First-principles data

1. cubic Ni7W (space group Fm-3m, #225), +0.8% uniaxial strain along [111]: GGA-PBEsol unit cell dimension a 7.067 Å, D_calc 11.19 g/cm³, average distance from each atom to its closest neighbor 2.490 Å, distance from tungsten to the closest atom in its first coordination shell 2.490 Å, longest W–neighbour distance in the first coordination sphere 2.507 Å, ⟨ε_⊥⟩ -0.192 %
2. orthorhombic Ca2HfIr4Nb3 (space group C222, #21): vdW-DF-cx density of states within about 0.2 eV of the Fermi energy 0.395 states/eV per atom
3. hexagonal AuBiSr (space group P63/mmc, #194): SCAN average volume per atom 29.4 A^3/atom; vs lab value: volume 28.80 Å³/atom (diffraction)
4. rhombohedral As2Ga4In3P5 (space group R3m, #160): r²SCAN average volume per atom 23.3 A^3/atom
5. AsTe (space group Fm-3m), +1.2% shear strain between [001] and [110]: r²SCAN (remark: doubtful: the k-mesh, or the interpolation on it, may be too coarse) elastic strain energy 0.050 meV/atom, shear component of the stress tensor 0.085 GPa
6. tetragonal AgEuFTe (space group P4/nmm, #129): SOGGA maximum local spin moment 6.630 μB
7. Zn4MnSe4Te (space group I-4): r²SCAN C33 80.14 GPa, C44 34.35 GPa, maximum local spin moment 4.444 μB, VRH Poisson's ratio 0.314, polycrystalline longitudinal sound velocity 4.229 km s⁻¹, polycrystalline transverse sound velocity 2.201 km s⁻¹
8. cubic La2O7Zr2 (space group Fd-3m, #227), -1.2% biaxial strain in the (111) plane: r2SCAN+SOC average volume per atom 14.2 A^3/atom; vs lab value: unstrained La2O7Zr2 (Fd-3m): volume 14.26 Å³/atom (diffraction)
9. orthorhombic InTe2Y (space group Cccm, #66): MACE-MPA-0 (machine-learned potential) lowest optical phonon frequency at Γ (imaginary shown as negative) -27.87 cm-1
10. cubic AlMnPdPt (space group F-43m, #216), at 4 GPa: GGA-PBEsol density of states within about 0.2 eV of the Fermi energy 0.479 states/eV per atom, mean Fermi velocity ⟨v_F⟩ 6.200 10⁵ m/s, DOS spin polarization near E_F -20.15 %, maximum local spin moment 3.572 μB
11. Na2HgMnCl6 (space group R3), spins ferromagnetic: HSE06 maximum local spin moment 4.569 μB
12. orthorhombic Xe (space group Fmmm, #69): DD-r2SCANH (remark: doubtful: the result may owe much to the strain of another method's geometry) median ħω of optical transitions 14.34 eV
13. tetragonal BaMnP (space group P4/nmm, #129): SevenNet-0 (machine-learned potential) average volume per atom 24.7 A^3/atom
14. rhombohedral Bi3In3SSe7 (space group R3m, #160), +1.5% biaxial strain in the (11-20) plane: r²SCAN average volume per atom 30.4 A^3/atom
15. trigonal CsPRbSbZn2 (space group P-3m1, #164): SOGGA average volume per atom 30.1 A^3/atom
16. tetragonal HgIrLi2 (space group I4/mmm, #139): LDA average volume per atom 13.5 A^3/atom